With RPBE, we obtain for hexagonal HfZrWC in P-6m2 (-3% uniaxial strain along [0001]) a DOS near E_F (about ±0.2 eV) of 0.865 states/eV per atom, a total energy per atom referenced to zero strain of 10.90 meV atom⁻¹ and a uniaxial stress (+ tensile, − compressive) of -7.265 GPa.
With DFT (PBEsol), we obtain for rhombohedral Nb2CN in R-3m (-1.5% biaxial strain in the (0001) plane) a DOS near E_F (about ±0.4 eV) of 0.412 states/eV per atom and an average of the two in-plane principal stresses (tension taken as positive) of -8.113 GPa.
Calculations on wurtzite GaP in P6_3mc (+0.5% uniaxial strain along [11-20]) with SevenNet-0+D3(BJ) (machine-learned potential) yield a lowest zone-center optical phonon frequency (negative if imaginary) of 78.24 cm-1.
With DFT (PBEsol), we obtain for Cs2ClBr in P4/mmm (-1.5% biaxial strain in the (001) plane) a harmonic mean of the directional hole effective masses of 1.026 m_0, a total energy per atom referenced to zero strain of 1.988 meV atom⁻¹ and an average of the two in-plane principal stresses (tension taken as positive) of -0.593 GPa.
Calculations on cubic LiI with r2SCAN+SOC yield a cell volume per atom of 27 Å^3/atom. Measurements on it find a volume of 27.00 Å³/atom (diffraction).
Calculations on monoclinic SnGeSi4N8 in Pm (-3% biaxial strain in the (001) plane, other dimensions held) with DFT (PBE) yield an electron effective mass m* of 0.50 m_0.
Calculations on Ge3N4 in I-43d with DFT (PBEsol) yield a lowest zone-center optical phonon frequency (negative if imaginary) of 143.5 cm-1 and a one-third of the trace of the high-frequency dielectric tensor of 5.819.
With TPSS, we obtain for trigonal SnPtS4 in P3m1 (remark: doubtful: it includes the strain energy of another functional's geometry) a formation energy per atom of -0.4 eV atom⁻¹.
Calculations on tetragonal ZrGeTiSiO8 in I-4m2 (at 10 GPa) with revTPSS yield an electron effective mass m* of 0.40 m_0.
Calculations on wurtzite GaSb with vdW-DF-C09 yield a cell volume per atom of 29 Å^3/atom.
With PBE+U, we obtain for monoclinic Cr4Ir2O9F2 in C2/m a maximum local spin moment of 2.850 μ_B.
With r2SCAN meta-GGA, we obtain for Cd2BiAsSe6 in P31m a DOS near E_F (about ±0.2 eV) of 0.658 states/eV per atom.
Calculations on InGa2Bi3 in I-4m2 (+2% biaxial strain in the (001) plane) with DFT (PBE) yield a cell volume per atom of 36 Å^3/atom.
Calculations on cubic BaTiO3 in Pm-3m (+2% biaxial strain in the (111) plane, other dimensions held) with rigid-ion Morse (force field) yield a total energy per atom referenced to zero strain of 12.46 meV atom⁻¹ and an average of the two in-plane principal stresses (tension taken as positive) of 7.423 GPa.
Calculations on hexagonal SiSn in P6_3mc with DFT-LDA yield a ΔE (vs. Cm phase) of 37.40 meV atom⁻¹.
Calculations on monoclinic HfZrO4 in C2/m (-0.5% biaxial strain in the (010) plane) with MACE-MPA-0 (machine-learned potential) yield a cell volume per atom of 11 Å^3/atom.
Calculations on orthorhombic Cs2Ni3P2I2 in Fmm2 (-0.5% biaxial strain in the (100) plane) with DFT (PBEsol) (remark: doubtful) yield a harmonic mean of the directional hole effective masses of 2.870 m_0.
With DFT (PBEsol), we obtain for trigonal Hf2WMo3N6 in P3m1 a DOS near E_F (about ±0.4 eV) of 0.389 states/eV per atom.
Calculations on cubic Cr3InN4 in Pm-3m with SevenNet-l3i5 (machine-learned potential) (remark: not the ground state) yield a G_Hill of 88.55 GPa, a Hill-averaged Young's modulus of 232.4 GPa, a C11 of 351.1 GPa, a C12 of 133.6 GPa, a C44 of 77.16 GPa and a Poisson's ratio (Voigt–Reuss–Hill average) of 0.312.
With DFT (PBEsol), we obtain for orthorhombic TaHf2NbGe4 in Pmmm (+2.4% biaxial strain in the (001) plane) a cell volume per atom of 18 Å^3/atom.
With WC, we obtain for Cu2Sb in P4/nmm (+1.5% biaxial strain in the (001) plane, other dimensions held) a calculated E_gap of 0.0 eV. Experimentally, unstrained Cu2Sb (P4/nmm) has a band gap of 0 eV (a metal, no gap).
With r2SCAN meta-GGA, we obtain for tetragonal Sn2CGe in P-4m2 (at 3 GPa) a cell parameter a of 3.885 angstrom, a unit cell dimension c of 5.599 angstrom, a density ρ of 6.328 g/cm^3, a mean NN distance of 2.334 angstrom, a shortest bond length from Ge to its first coordination sphere of 2.537 angstrom and a first-shell Ge bond distance (max.) of 2.537 angstrom.
Calculations on rhombohedral ScAl3O6 in R32 (R32 order with 38% unlike pairs) with SevenNet-0 (machine-learned potential) yield a formation energy per atom of -3.1 eV atom⁻¹.
With HSE06@PBE, we obtain for monoclinic HgZnS2 in P2 a calculated smallest direct gap of 1.426 eV.
Calculations on tetragonal Hf2Zr3Se10 in I4/mmm with TPSS (remark: doubtful) yield a DOS near E_F (about ±0.4 eV) of 0.393 states/eV per atom.
Calculations on tetragonal InScPI in P4mm with rev-vdW-DF2 yield a cell parameter a of 3.688 angstrom, a unit cell dimension c of 8.817 angstrom, a density ρ of 4.399 g/cm^3, a mean NN distance of 2.854 angstrom, a shortest bond length from I to its first coordination sphere of 3.203 angstrom and a first-shell I bond distance (max.) of 3.203 angstrom.
With PBE+D3(BJ), we obtain for monoclinic NbW3Se4Te4 in Pm (+3% shear strain between [010] and [100]) a total energy per atom referenced to zero strain of 3.893 meV atom⁻¹ and a σ_shear of 1.863 GPa.
With DFT (PBEsol), we obtain for tetragonal SrPbTi2O6 in P4/mmm an electron effective mass m* of 0.60 m_0.
With PET-OMat-S (machine-learned potential), we obtain for Cd3ZnPbSeTe4 in C222 a G_Hill of 7.47 GPa, a Hill-averaged Young's modulus of 20.89 GPa, a Poisson's ratio (Voigt–Reuss–Hill average) of 0.398, a polycrystalline P-wave velocity of 2.814 km/s, a polycrystalline shear wave velocity of 1.160 km/s and a Debye temperature from elastic constants of 118.5 K.
Calculations on orthorhombic CsLaAl2Ge2 in Pmm2 (+2.4% biaxial strain in the (001) plane, other dimensions held) with DFT (PBE) (remark: doubtful) yield a total energy per atom referenced to zero strain of 9.000 meV atom⁻¹.
With DFT (PBEsol), we obtain for orthorhombic Mg10AlAs in Amm2 (-2.4% uniaxial strain along [010]) a calculated E_gap of 0.0 eV.
With DFT (PBE), we obtain for MgCdZn2Te4 in P-4m2 a lowest zone-center optical phonon frequency (negative if imaginary) of 36.36 cm-1.